Ti4SiC2As (P-6m2); HSE06 hybrid DFT; density of states within about 0.2 eV of the Fermi level 0.285 states/eV per atom
CaMgZnAl (F-43m), at 6 GPa; GGA-PBEsol; lowest optical phonon at the zone centre (negative if imaginary) 141.4 cm⁻¹
Cu-Y-Sn compound CuYSn (P6_3mc, no. 186); DFT-LDA; volume 20.2 Å³/atom
Cd3SnSe4 (Pm-3m); HSE06 hybrid DFT (remark: doubtful: it includes the strain energy of another functional's geometry); formation energy -0.54 eV/atom
rhombohedral BiAlO3 (R3c, no. 161), +2.4% biaxial strain in the (11-20) plane; DD-RSH-CAM; theoretical band gap 5.10 eV
Ru-Co-Al compound RuCo3Al4 (P4/mmm, no. 123); HSE06 hybrid DFT; lowest optical phonon at the zone centre (negative if imaginary) 122.7 cm⁻¹
Cs3LaY2S6 (cesium lanthanum yttrium sulfide) (Cm, no. 8), on the lattice of Cs3LaSc2S6; GGA-PBEsol (remark: without LO-TO splitting); highest zone-center phonon 281 cm-1
AgHg2GaO4 (silver mercury gallium oxide) (I-42m, no. 121); LAK; density of states within about 0.2 eV of the Fermi level 0.285 states/eV per atom
tetragonal BaNi2As2; HISS; theoretical band gap 0.00 eV [experiment: band gap 0 eV (metallic, no gap)]
2H-MoTe2 (P6_3/mmc, no. 194), -1% biaxial strain in the (0001) plane; rev-vdW-DF2; energy relative to the unstrained cell 2.790 meV/atom; mean in-plane stress, positive in tension -1.559 GPa
Ga3TeSe2 (Cm, no. 8), -1% biaxial strain in the (001) plane; rVV10; lowest optical phonon at the zone centre (negative if imaginary) 45.36 cm⁻¹
Na2H2ClF3 (Pm, no. 6), +4.5% biaxial strain in the (001) plane; MACE-MPA-0 (machine-learned potential) (remark: without LO-TO splitting); highest zone-center phonon 1715 cm-1
Rb2AuI (Fm-3m); LDA (VWN); electron effective mass 0.46 m_e
Cd5S4Te (R3m); r2SCAN meta-GGA (remark: without LO-TO splitting); highest zone-center phonon 291 cm-1
YInGa2N4 (I-4), -3.6% biaxial strain in the (001) plane; GGA-PBEsol; volume 13.5 Å³/atom
BaMgAsBr (P4/nmm); r2SCAN+SOC; electron effective mass 0.34 m_e
Pt-Al compound PtAl7 (P-1, no. 2); DFT-LDA; density of states within about 0.2 eV of the Fermi level 0.332 states/eV per atom
ordered GaP0.6As0.4 (Cm, no. 8); MACE-MPA-0 (machine-learned potential); shear modulus (Hill average) 41.51 GPa; Young's modulus (Hill average) 105.5 GPa; Poisson's ratio (Hill average) 0.271; Vickers hardness (empirical estimate) 6.268 GPa; longitudinal speed of sound in a polycrystal 5.429 km/s; transverse speed of sound in a polycrystal 3.043 km/s
Fe6PbSi (iron lead silicide) (P4/mmm, no. 123); PET-OMat-S (machine-learned potential); formation energy 0.09 eV/atom
zinc-blende MgTe, +1.6% biaxial strain in the (001) plane; GGA-PBEsol; long-wavelength refractive index (mean over directions) 2.365; birefringence (extraordinary less ordinary index) -0.013
CaYC4 (calcium yttrium carbide) (Cmmm, no. 65), +2% uniaxial strain along [001]; PET-MAD-S 1.6 (machine-learned potential); volume 15.0 Å³/atom
Co2AlGe2 (P-3m1), -2% biaxial strain in the (0001) plane; GGA-PBEsol; lowest optical phonon at the zone centre (negative if imaginary) 158.6 cm⁻¹
Ru-Cd compound RuCd2 (I4/mcm, no. 140); PET-OMat-S (machine-learned potential); elastic constant C44 24.40 GPa; highest zone-centre vibration of the computed cell 254.5 cm⁻¹; Poisson's ratio (Hill average) 0.369
W2V2CN3 (Pm); GGA-PBEsol; lowest optical phonon at the zone centre (negative if imaginary) 121.5 cm⁻¹
WReTeSe3 (Pmn2_1, no. 31); rVV10; density of states within about 0.4 eV of the Fermi level 0.415 states/eV per atom; shear modulus (Hill average) 25.59 GPa; Young's modulus (Hill average) 64.22 GPa; highest zone-centre vibration of the computed cell 252.6 cm⁻¹; Poisson's ratio (Hill average) 0.255
ordered In0.2Ga0.8As0.4Sb0.6 (Imm2, no. 44); GGA-PBEsol; shear modulus (Hill average) 31.16 GPa; Young's modulus (Hill average) 78.58 GPa; Poisson's ratio (Hill average) 0.261; Vickers hardness (empirical estimate) 4.705 GPa; longitudinal speed of sound in a polycrystal 4.168 km/s; transverse speed of sound in a polycrystal 2.370 km/s
K2Mg3GeP4 (C222, no. 21); PET-MAD-S 1.6 (machine-learned potential); shear modulus (Hill average) 14.89 GPa; Young's modulus (Hill average) 37.47 GPa; highest zone-centre vibration of the computed cell 381.0 cm⁻¹; Poisson's ratio (Hill average) 0.258; longitudinal speed of sound in a polycrystal 4.421 km/s; transverse speed of sound in a polycrystal 2.524 km/s
GaAl2N3 (gallium aluminum nitride) (P4/nmm, no. 129), +2.4% biaxial strain in the (110) plane; GGA-PBEsol (remark: doubtful: two programs disagree under PBEsol); lattice thermal conductivity along the c axis at 300 K 8.209 W/(m K)
MnPtO4 (I41md); SevenNet-l3i5 (machine-learned potential) (remark: not the ground state); lowest optical phonon at the zone centre (negative if imaginary) 40.01 cm⁻¹
ordered Sc0.25In0.5Al0.25N (R-3m, no. 166); r2SCAN meta-GGA; lowest optical phonon at the zone centre (negative if imaginary) 95.42 cm⁻¹; mean lattice thermal conductivity at 300 K 6.372 W/(m K); lattice thermal conductivity across the c axis at 300 K 6.805 W/(m K); lattice thermal conductivity along the c axis at 300 K 5.507 W/(m K); mean lattice thermal conductivity at 300 K with a single isotope of each element 6.376 W/(m K)
TiInSb (P4/nmm); GGA-PBEsol; elastic constant C33 148.3 GPa; elastic constant C44 27.94 GPa; Drude plasma energy (mean over directions) 4.384 eV; Drude plasma energy (in the basal plane) 4.597 eV; Drude plasma energy (along c) 3.925 eV; resistivity times mean free path, ρλ (mean over directions) 11.15 10⁻¹⁶ Ω m²
ScZn2Ge (scandium zinc germanide) (P4/mmm, no. 123); r2SCAN+SOC; volume 16.3 Å³/atom